DFT results

With r²SCAN+rVV10, we obtain for Tl$_{12}$O$_5$Se (C2/m, No. 12) an E$_f$ of -0.6 eV atom⁻¹.
Calculations on Y2Mn2C3 (C2/m) with r²SCAN yield an E$_f$ of -0.3 eV atom⁻¹.
Calculations on Rh5Pd (P4/mmm) with r²SCAN yield an E$_f$ of 0.0 eV atom⁻¹.
With r²SCAN, we obtain for MnPt$_4$Zn$_3$ intermetallic (I4/mmm, No. 139) an E$_f$ of -0.7 eV atom⁻¹.
With r²SCAN+rVV10, we obtain for C8H8N2OS (P-1) an E$_f$ of -0.1 eV atom⁻¹.
With r²SCAN+rVV10, we obtain for KLi2AcAs2 (P-3m1) an E$_f$ of -1.1 eV atom⁻¹.
With r²SCAN, we obtain for MnPtPaO6 (C2/c) an E$_f$ of -2.1 eV atom⁻¹.
With r²SCAN+rVV10, we obtain for the thallium cerium zinc selenide TlCeZnSe$_3$ (Cmcm, No. 63) an E$_f$ of -1.3 eV atom⁻¹.
Calculations on Sr5Ir6O18 (Im-3) with r²SCAN yield an E$_f$ of -1.6 eV atom⁻¹.
Calculations on TiNbFe$_4$ intermetallic (P$\bar{3}$m1, No. 164) with r²SCAN yield an E$_f$ of -0.1 eV atom⁻¹.
Calculations on Y2Cu2O5 (C2/m) with r²SCAN+U yield an E$_f$ of -2.5 eV atom⁻¹. Experiment gives Y2Cu2O5 (Pna21) a formation enthalpy of -2210 kJ/mol, or -2.545 eV/atom (powder, 298.15 K).
Calculations on Ba(IO$_3$)$_2$·H$_2$O (C2/c, No. 15) with r²SCAN yield an E$_f$ of -1.1 eV atom⁻¹. When it is measured, the formation enthalpy is -1322 kJ/mol for BaH2I2O7 (compiled standard thermodynamic table).
Calculations on PtGa intermetallic (Pnma, No. 62) with r²SCAN yield an E$_f$ of -0.7 eV atom⁻¹. When PtGa (P213) is measured, the formation enthalpy is -115 kJ/mol (give or take 0.024, by direct synthesis calorimetry).
With r²SCAN+rVV10, we obtain for NH$_4$Be(NH$_3$)F$_3$·NH$_3$ (P2$_1$2$_1$2$_1$, No. 19) an E$_f$ of -1.2 eV atom⁻¹.
With r²SCAN, we obtain for Mg2CrTiN4 (P2/m) an E$_f$ of -1.2 eV atom⁻¹.
Calculations on Ti$_5$WSn$_2$ intermetallic (I4/mmm, No. 139) with r²SCAN yield an E$_f$ of -0.3 eV atom⁻¹.
With r²SCAN+U+rVV10, we obtain for CoH$_{10}$As$_4$O$_{16}$ (P$\bar{1}$, No. 2) an E$_f$ of -1.2 eV atom⁻¹.
Calculations on the aluminum chromium titanium oxide AlCrTiO$_6$ (P4$_2$nm, No. 102) with r²SCAN+U yield an E$_f$ of -2.6 eV atom⁻¹.
Calculations on C$_{26}$H$_{32}$N$_2$NiO$_2$S$_4$ (P$\bar{1}$, No. 2) with r²SCAN+rVV10 yield an E$_f$ of -0.1 eV atom⁻¹.
With r²SCAN+U, we obtain for LaCe2O4Br (P2/m) an E$_f$ of -3.6 eV atom⁻¹.
Calculations on KPtNpS3 (Cmcm) with r²SCAN yield an E$_f$ of -1.4 eV atom⁻¹.
With r²SCAN+rVV10, we obtain for the cesium copper osmium chloride CsCu$_2$OsCl$_8$ (C2/m, No. 12) an E$_f$ of -1.0 eV atom⁻¹.
Calculations on the calcium copper antimonide CaCu$_2$Sb$_2$ (I4/mmm, No. 139) with r²SCAN yield an E$_f$ of -0.4 eV atom⁻¹.
With r²SCAN, we obtain for the europium fluoride EuF$_3$ (P$\bar{3}$m1, No. 164) an E$_f$ of -4.0 eV atom⁻¹. Measurements on EuF3 (Pnma) find a formation enthalpy of -1636 kJ/mol (298 K).